Simulation summary

Within PET-OMat-S (machine-learned potential), orthorhombic intermetallic RuIrNiCu [Pmm2] is found to have an average volume per atom of 12.9 Å3/atom.
SnSi3C4 [P-43m] was studied in DFT-LDA, where its average volume per atom equals 11.4 Å3/atom.
Within r²SCAN, Cu4BiSb3S8 [Pm] is found to have an average volume per atom of 21.2 Å3/atom.
NbW3Ti2C6 [C2/m] was studied in PET-OMAD-S (machine-learned potential), where its average volume per atom equals 10.2 Å3/atom.
Within PET-OMat-S+D3(BJ) (machine-learned potential), trigonal indium gallium nitride (InGa3N4) [P3m1] is found to have an average volume per atom of 12.5 Å3/atom.
Within GGA-PBEsol, monoclinic intermetallic Ni3Bi4 [C2/m] is found to have an average volume per atom of 20.4 Å3/atom.
tetragonal sodium tantalum niobium oxide (Na2TaNbO6) [P4/m] was studied in MACE-MPA-0 (machine-learned potential), where its average volume per atom equals 12.4 Å3/atom.
orthorhombic intermetallic NbW [Cmme] was studied in PET-OMAD-S (machine-learned potential), where its average volume per atom equals 16.6 Å3/atom.
Within PET-OMAD-S (machine-learned potential), rhombohedral rubidium potassium hydride (RbKH2) [R-3m] is found to have an average volume per atom of 24.2 Å3/atom.
B1 indium monoselenide was studied in PBE+D3(BJ), where its average volume per atom equals 24.9 Å3/atom.
BaAl4 [I4/mmm] was studied in r²SCAN, where its average volume per atom equals 23.6 Å3/atom.
In experiments on Sb2Te3 (R-3m), the volume is 31.24 Å³/atom (diffraction). Within PBE+D4, Sb2Te3 [Pnma] is found to have an average volume per atom of 31.6 Å3/atom.
tetragonal zirconium titanate (ZrTiO4) [I41/a] was studied in r²SCAN, where its average volume per atom equals 10.8 Å3/atom.
orthorhombic Al3As2InSb2 [Cmm2] was studied in MACE-MPA-0 (machine-learned potential), where its average volume per atom equals 27.9 Å3/atom.
rhombohedral palladium platinum selenide (Pd3PtSe8) [R-3] was studied in MACE-MPA-0 (machine-learned potential), where its average volume per atom equals 20.3 Å3/atom.
monoclinic Cd10SSeTe8 [Pm] was studied in PBE+D4, where its average volume per atom equals 33.3 Å3/atom.
tetragonal molybdenum tungsten oxide (MoWO6) [P4/mmm] was studied in CHGNet 0.3.0 (machine-learned potential), where its average volume per atom equals 14.3 Å3/atom.
When ReSTe (F-43m) is measured, the volume is 21.11 Å³/atom (296 K, diffraction). ReSTe [F-43m] was studied in GGA-PBEsol, where its average volume per atom equals 21.0 Å3/atom.
Within PET-OMat-S+D3(BJ) (machine-learned potential), monoclinic gallium aluminum antimonide (GaAlSb2) [C2] is found to have an average volume per atom of 29.0 Å3/atom.
Experimentally, CuS2 (Pa-3) has a volume of 16.17 Å³/atom (diffraction). Within GGA-PBEsol, CuS2 [Pa-3] is found to have an average volume per atom of 15.4 Å3/atom.
rhombohedral lithium bismuthate (LiBiO3) [R-3c] was studied in GGA-PBE, where its average volume per atom equals 12.4 Å3/atom.
trigonal tantalum niobium carbide (Ta2NbC3) [P-3m1] was studied in GGA-PBEsol, where its average volume per atom equals 11.0 Å3/atom.
Within DFT-LDA, trigonal cadmium magnesium selenide (CdMg5Se6) [P3m1] is found to have an average volume per atom of 25.6 Å3/atom.
cubic AsIn4N3 [P-43m] was studied in GGA-PBE, where its average volume per atom equals 19.0 Å3/atom.